DFT results

With the study of doping limits (r2SCAN, against HSE06's band edges), we obtain for ordered Mg0.5Zn0.5Se (P-4m2) a p-type doping limit relative to the valence band maximum of -0.10 eV, an EC − EF at the n-type doping limit of -0.13 eV and a larger of the n-type and p-type doping limits of -0.10 eV.
With PBEsol, we obtain for ThCoGaH2 (P63/mmc) a V/N of 12.3 Å³ per atom.
Calculations on a (001)-oriented CsGaTe2 surface (C2/c) with r2SCAN+rVV10 yield a surface energy σ of 0.22 J/m^2.
Calculations on Bi2In13Se21 (R-3) with r2SCAN+rVV10, for its lowest face yield a γs of 0.12 J/m^2 and a workfunction ϕ of 4.86 eV.
With r2SCAN, we obtain for a (20-1)-oriented Ag3Ga2Te5 surface (C2) (slab: large) a COOH adsorption energy (r2SCAN) of -0.80 eV, a HCOO adsorption energy (r2SCAN) of -0.66 eV and an E_ads(COOH) − E_ads(HCOO) (r2SCAN) of -0.14 eV.
Calculations on Ta4SbSe (Pmma) with r2SCAN yield a V/N of 20.8 Å³ per atom.
With PBEsol, we obtain for Sn2Te3 (R-3m) a theoretical band-gap energy of 0.00 eV.
Calculations on GaTaW8Se3S15 (P3m1) with r2SCAN+rVV10 yield a V/N of 20.8 Å³ per atom.
With r2SCAN, we obtain for Pb8Cd(BO3)6 (R-3) a shear modulus G of 12 GPa and a Young's modulus E of 33 GPa.
With r2SCAN+rVV10, we obtain for InAl2As3 (Pmn21) a ΔEf of -0.51 eV atom⁻¹.
Calculations on a (116)-oriented Ba2Sc3Sn2O2 surface (I4/mmm) with r2SCAN yield a work function Φ of 3.09 eV.
Calculations on Ge4SiS6 (Cc) with r2SCAN+rVV10 yield a net spin moment of 0.00 μB per atom.
Calculations on Cd2Al6Te11 (C2) with derived from HSE06, and from the study of doping limits (r2SCAN+rVV10, against HSE06's band edges) yield an energy difference between the n-type and p-type doping limits of 0.98 eV.
Calculations on Ti2Nb3O7(PO4)3 (P2/c) with r2SCAN yield a ΔEf of -2.80 eV atom⁻¹.
Calculations on Bi3SbS6 (P21/m) with r2SCAN+rVV10 yield a ΔEf of -0.40 eV atom⁻¹.
When Ba3Zr2S7 (P42/mnm) is measured, the Young's modulus is 69 GPa (nanoindentation of a single crystal). With r2SCAN+rVV10, we obtain for Ba3Zr2S7 (C2/m) a shear modulus G of 24 GPa and a Young's modulus E of 62 GPa.